First-principles data

LDA+U predicts that ordered Mg1.5Hg0.5MnTe3 in P3m1, trigonal (remark: not the ground state) has a cell volume per atom of 32.3 A^3/atom.
PBEsol predicts that Cs2MgI2Cl2 in I4/mmm, tetragonal has a cell volume per atom of 35.8 A^3/atom.
r2SCAN predicts that Hg2Tl4ClF3 in C222, orthorhombic has a cell volume per atom of 27.3 A^3/atom.
optB86b-vdW gives CaAlSi in Cmcm a cell volume per atom of 20.7 A^3/atom.
r2SCAN gives Mo4Ir3Rh in I4/mmm, tetragonal a cell volume per atom of 14.7 A^3/atom.
r2SCAN predicts that InGaSSe2 in Cc, monoclinic has a cell volume per atom of 26.5 A^3/atom.
r²SCAN+rVV10 gives Na2LiSbS4 in P-42m, tetragonal a cell volume per atom of 35.5 A^3/atom.
r²SCAN-L predicts that cubic silicon diphosphide has a cell volume per atom of 15.6 A^3/atom. Experiment gives SiP2 (Pa-3) a volume of 15.28 Å³/atom (diffraction).
r²SCAN+D3(BJ) predicts that sodium indate in I-42d, tetragonal (remark: doubtful: it relaxed to a cell whose proportions differ from the given one's by over 8%) has a cell volume per atom of 14.8 A^3/atom.
PBEsol gives BGa2As2Sb in P3m1, trigonal a cell volume per atom of 21.0 A^3/atom.
PET-OMAD-S (machine-learned potential) gives rock salt scandium(III) nitride a cell volume per atom of 11.1 A^3/atom. When it is measured, the volume is 11.46 Å³/atom (diffraction).
LAK gives VTaCB in P-6m2 a cell volume per atom of 12.9 A^3/atom.
PET-OMat-S (machine-learned potential) predicts that ordered LaNiGe0.5Si0.5 in P-6m2, hexagonal has a cell volume per atom of 20.9 A^3/atom.
LDA predicts that LaY2NC2 in P-3m1, trigonal (under biaxial strain of +1% in the (0001) plane) has a cell volume per atom of 16.3 A^3/atom.
PBEsol gives AlB5P5As in Pm (-1% uniaxial strain along [010]) a cell volume per atom of 13.1 A^3/atom.
MACE-MPA-0 (machine-learned potential) gives VAu4 in I4/mmm, tetragonal (under biaxial strain of -1.5% in the (001) plane) a cell volume per atom of 17.0 A^3/atom.
PET-MAD-S 1.6 (machine-learned potential) predicts that ordered Sn0.5Ge0.25Si0.25O2 in C2/m, monoclinic has a cell volume per atom of 10.3 A^3/atom.
vdW-DF3-opt1 gives NbAu in Cmme a cell volume per atom of 17.4 A^3/atom.
r²SCAN+D3(BJ)-ATM+SOC gives AgCuIn2Se4 in I-4 a cell volume per atom of 25.9 A^3/atom.
optB88-vdW predicts that ScO2 in C2/m (-1.5% uniaxial strain along [100]) has a cell volume per atom of 10.6 A^3/atom.
LDA gives CaSnS2 in P4/mmm a cell volume per atom of 22.6 A^3/atom.
PBEsol predicts that Hg3In3As2PSe3 in Cm, monoclinic has a cell volume per atom of 27.9 A^3/atom.
r2SCAN predicts that InAl2BN4 in P-42m, tetragonal (P = 7.5 GPa) has a cell volume per atom of 9.9 A^3/atom.
HSE06 gives Ga5P3Sb2 in R3m (+2% biaxial strain in the (11-20) plane) a cell volume per atom of 24.4 A^3/atom.